According to PET-MAD-S 1.6 (machine-learned potential), Nb3CrC3 (R3m) (+0.75% (0001) biaxial strain) has an average volume per atom of 11.7 Å³ per atom.
According to GFN1-xTB (tight binding), Ge7Si (Cm) (uniaxial strain ∥ [100]: +1.5%) has an average volume per atom of 24.2 Å³ per atom.
At the PET-OMAD-S (machine-learned potential) level, Ga2GeO5 (Pnnm) shows an average volume per atom of 12.4 Å³ per atom.
According to PET-OMat-S (machine-learned potential), plutonium dodecaboride (Fm-3m) has an average volume per atom of 8.0 Å³ per atom.
At the PET-MAD-S 1.6 (machine-learned potential) level, In5GaAlAs7 (R3m) shows an average volume per atom of 21.7 Å³ per atom.
At the r2SCAN+D3(BJ) level, HfZrTiSe6 (Cm) shows an average volume per atom of 24.2 Å³ per atom.
At the HSE06 hybrid DFT level, Ag7Pt (C2/m) shows an average volume per atom of 17.3 Å³ per atom.
At the mBEEF level, Cd6ZrO8 (Fm-3m) (under 2 GPa) shows an average volume per atom of 14.0 Å³ per atom.
At the GGA-PBEsol level, InPd4BiSb2 (Cm) (chemically ordered, Imm2) shows an average volume per atom of 20.4 Å³ per atom.
At the r2SCAN meta-GGA level, CdHgSSe (P3m1) (-0.8% (0001) biaxial strain) shows an average volume per atom of 27.3 Å³ per atom.
At the r2SCAN meta-GGA level, Na2ZrSeO6 (R-3) (+1% (0001) biaxial strain) shows an average volume per atom of 11.2 Å³ per atom.
At the GGA-PBEsol level, BaMg5Au2 (Immm) shows an average volume per atom of 24.2 Å³ per atom.
At the PET-MAD-S 1.6 (machine-learned potential) level, Mo2GaC MAX phase (P63/mmc) (uniaxial strain ∥ [0001]: -2.4%) shows an average volume per atom of 13.2 Å³ per atom.
At the PET-OMat-S (machine-learned potential) level, RuTiTaO6 (P42nm) (-1% (001) biaxial strain) shows an average volume per atom of 11.1 Å³ per atom.
At the PET-OMAD-S (machine-learned potential) level, Sn6GeSi3 (R3m) shows an average volume per atom of 28.6 Å³ per atom.
According to r2SCAN meta-GGA, Cu4Ag2Al9 (C2/m) has an average volume per atom of 14.7 Å³ per atom.
According to PET-OMAD-S (machine-learned potential), TiMo2Si3Ge3 (C2) has an average volume per atom of 14.2 Å³ per atom.
At the r2SCAN meta-GGA level, V7Ag (I4/mmm) shows an average volume per atom of 13.7 Å³ per atom.
At the TM level, Al3Se3S (R-3m) shows an average volume per atom of 20.2 Å³ per atom.
At the r2SCAN meta-GGA level, ScCr2B6 (P6/mmm) shows an average volume per atom of 8.5 Å³ per atom.
At the BLYP level, tetragonal strontium zirconium trioxide shows an average volume per atom of 14.7 Å³ per atom. In experiments on SrZrO3 (Pnma), the volume is 13.79 Å³/atom (diffraction).
At the PET-OMat-S (machine-learned potential) level, HfNbLiCuSn4 (Pmm2) shows an average volume per atom of 19.8 Å³ per atom.
At the GGA-PBEsol level, CsKNaAs (P-3m1) shows an average volume per atom of 35.4 Å³ per atom.
According to GGA-PBEsol, RuPd3Ge2Si2 (P4mm) (+0.75% (001) biaxial strain) has an average volume per atom of 14.5 Å³ per atom.
According to r2SCAN+D3(BJ), Si2S3Se (P1) (chemically ordered, Cm) has an average volume per atom of 25.2 Å³ per atom.
At the r2SCAN meta-GGA level, PdGa2F5 (P4/mmm) shows an average volume per atom of 17.1 Å³ per atom.
According to SevenNet-l3i5 (machine-learned potential), CuZrF6 (P-1) has an average volume per atom of 16.2 Å³ per atom.
At the OFR2 level, Nb4CrCuB4 (P4/m) shows an average volume per atom of 11.3 Å³ per atom.
According to GGA-PBEsol, W4SO7 (R3) has an average volume per atom of 10.7 Å³ per atom.
At the GGA-PBEsol level, Ni7GaAs2 (I4/mmm) shows an average volume per atom of 12.2 Å³ per atom.
At the r2SCAN meta-GGA level, Hf4CAs (I41md) shows an average volume per atom of 19.6 Å³ per atom.
At the r2SCAN meta-GGA level, CrPt12Zn3 (P4/mmm) shows an average volume per atom of 14.8 Å³ per atom.